DFT results

orthorhombic Zr3Sn3N8 (Imm2) by PET-MAD-S 1.6 (machine-learned potential) → bulk elastic modulus 200 GPa
trigonal HgBe3S3Se (P3m1) by PBE → bulk elastic modulus 72 GPa
cubic LiPt7 (Fm-3m) by LDA → bulk elastic modulus 272 GPa
MnFe2Ni9 (P4/mmm) by SevenNet-l3i5 (machine-learned potential) → bulk elastic modulus 171 GPa
monoclinic Ti3MoSi4 (Pm) by PET-OMat-S (machine-learned potential) → bulk elastic modulus 159 GPa
tetragonal TiSiS4 (P-4m2) by LDA → bulk elastic modulus 36 GPa
cubic RbNbO3 (Pm-3m) by r2SCAN+rVV10 → bulk elastic modulus 196 GPa
cubic ordered CdTe0.25Se0.75 (P-43m) by PBEsol → bulk elastic modulus 49 GPa
rhombohedral ordered AlP0.25As0.75 (R3m) by GFN1-xTB (tight binding) → bulk elastic modulus 68 GPa
monoclinic TaW5N6 (Cm) by PET-OMat-S (machine-learned potential) → bulk elastic modulus 357 GPa
β-tin Ge (I41/amd) by GFN1-xTB (tight binding) → bulk elastic modulus 102 GPa [lab value: Ge (Fd-3m): bulk modulus = 75.8 GPa]
Mn6ZnGeC2 (P4/mmm) by PET-OMat-S (machine-learned potential) → bulk elastic modulus 137 GPa
tetragonal HgClI (P-4m2) by PBE+D3(BJ) → bulk elastic modulus 16 GPa
cubic TlBr (Fm-3m), using the TlI cell parameters by PET-OMat-S (machine-learned potential) → bulk elastic modulus 5 GPa [lab value: unstrained TlBr (Pm-3m): bulk modulus = 22.5 GPa]
trigonal ordered Mg0.25Cd0.5Zn0.25O (P3m1) by MACE-MPA-0 (machine-learned potential) → bulk elastic modulus 99 GPa
cubic ordered Mg0.75Zn0.25O (Pm-3m) by LDA → bulk elastic modulus 181 GPa
tetragonal ThFe4Al8 (I4/mmm) by MACE-MPA-0 (machine-learned potential) → bulk elastic modulus 117 GPa
Ni3O4 spinel by PBEsol → bulk elastic modulus 226 GPa
cubic SrSn3 (Pm-3m), using the SrPb3 cell parameters by MACE-MPA-0 (machine-learned potential) → bulk elastic modulus 24 GPa
orthorhombic Ba4BiSb (Cmmm) by MACE-MPA-0 (machine-learned potential) → bulk elastic modulus 22 GPa
tetragonal SnNbGe2 (P-4m2) by PBE → bulk elastic modulus 55 GPa
BeSe (P63/mmc) by PBEsol+D3 → bulk elastic modulus 96 GPa [lab value: BeSe (zinc blende (B3), F-43m): bulk modulus = 92.2 GPa (powder, 300 K)]
Mg2CdZnTe4 (Pm) by MACE-MPA-0 (machine-learned potential) → bulk elastic modulus 36 GPa
hexagonal Tl3ClBr2 (P-6m2) by MACE-MPA-0 (machine-learned potential) → bulk elastic modulus 20 GPa
HfIr2 (Fd-3m) by PBEsol → bulk elastic modulus 281 GPa
cubic AuSn2 (Fm-3m), using the IrSn2 cell parameters by PET-OMAD-S (machine-learned potential) → bulk elastic modulus 150 GPa
L10 AuPd by MACE-MPA-0 (machine-learned potential) → bulk elastic modulus 140 GPa
cubic Ag (Fm-3m) by AM05 → bulk elastic modulus 110 GPa [lab value: bulk modulus = 100.7 GPa (298 K, isothermal)]
hexagonal ordered Hg0.5Zn0.5S (P63mc) by MACE-MPA-0+D3(BJ) (machine-learned potential) → bulk elastic modulus 67 GPa
BiSbTe3 (R3m) by LDA → bulk elastic modulus 42 GPa
monoclinic Mn4ZnO8 (C2/m) by CHGNet 0.3.0 (machine-learned potential) → bulk elastic modulus 69 GPa
2H-SiC (P63mc), started as wurtzite by PBE+D3 → bulk elastic modulus 218 GPa [lab value: SiC (phase not stated): bulk modulus = 220 GPa (approximate)]